{"compound": "lithium gallium sulfide (LiGaS2)", "space_group": "I-42d", "method": "rSCAN", "hole mass (harmonic mean over directions) [m_e]": 0.625}
{"compound": "CsRbKSb", "space_group": "F-43m", "method": "HSEsol", "computed band gap [eV]": 1.57}
{"compound": "gallium aluminum phosphide (Ga3AlP4)", "space_group": "P3m1", "method": "GFN1-xTB (tight binding)", "volume [Å³ per atom]": 22.2}
{"compound": "Ba2MnO6Te", "space_group": "Fm-3m", "method": "vdW-DF2", "remark": "not the ground state", "volume [Å³ per atom]": 15.0, "experimental value": "volume 13.82 Å³/atom (2 K, diffraction)"}
{"compound": "tin niobium oxide (SnNb2O6)", "space_group": "C2/c", "system": "biaxial ε_∥ = -1.5%, (001) plane", "method": "PBEsol", "static dielectric constant": 68.5}
{"compound": "Ir-Ni-Cu compound IrNiCu", "space_group": "I4mm", "method": "AM05", "formation energy [eV per atom]": 0.11}
{"compound": "Sc-Cu compound ScCu3", "space_group": "P63/mmc", "method": "MACE-MPA-0 (machine-learned potential)", "volume [Å³ per atom]": 14.5}
{"compound": "RbGaGeBrCl5", "space_group": "P1", "method": "LDA", "volume [Å³ per atom]": 27.8}
{"compound": "scandium aluminum gallium nitride (Sc3Al2GaN6)", "space_group": "P3m1", "method": "PBEsol", "lowest optical phonon at the zone centre (negative if imaginary) [cm⁻¹]": 78.93, "mean electronic relative permittivity": 6.149, "mean lattice thermal conductivity at 300 K [W/(m K)]": 39.43, "lattice thermal conductivity across the c axis at 300 K [W/(m K)]": 48.78, "mean lattice thermal conductivity at 300 K with a single isotope of each element [W/(m K)]": 39.82, "long-wavelength refractive index (mean over directions)": 2.480}
{"compound": "tantalum silicide (TaSi)", "space_group": "I41md", "method": "r2SCAN", "remark": "without LO-TO splitting", "highest zone-center phonon frequency [cm⁻¹]": 385}
{"compound": "Ag5BrI4", "space_group": "I4/mmm", "system": "biaxial ε_∥ = -2%, (110) plane", "method": "r2SCAN+D4", "computed smallest direct gap [eV]": 2.527}
{"compound": "barium iridium telluride (BaIrTe)", "space_group": "P-6m2", "method": "optB86b-vdW", "formation energy [eV per atom]": -0.67}
{"compound": "D022 Al3Ta", "space_group": "I4/mmm", "system": "shear strain of +0.75% between the [100] and [001] directions", "method": "HSE06", "computed band gap [eV]": 0.00, "experimental value": "unstrained Al3Ta (I4/mmm): band gap 0 eV (metallic, no gap)"}
{"compound": "magnesium cadmium mercury sulfide (MgCdHg2S4)", "space_group": "I-42m", "system": "lattice fixed to that of MgCdHg2Se4", "method": "r2SCAN", "mean distance to the nearest neighbour [Å]": 2.610, "mean distance from the S site to its 4 nearest neighbours [Å]": 2.646}
{"compound": "CsHI2", "space_group": "C2/c", "method": "LDA", "hole mass (harmonic mean over directions) [m_e]": 0.717, "shear modulus (Hill average) [GPa]": 3.46, "Young's modulus (Hill average) [GPa]": 9.34, "Poisson's ratio (Hill average)": 0.351, "longitudinal speed of sound in a polycrystal [km/s]": 1.958}
{"compound": "rhodium platinum boride (RhPt3B4)", "space_group": "C222", "method": "AM05", "remark": "doubtful: it includes the strain energy of another functional's geometry", "formation energy [eV per atom]": -0.10}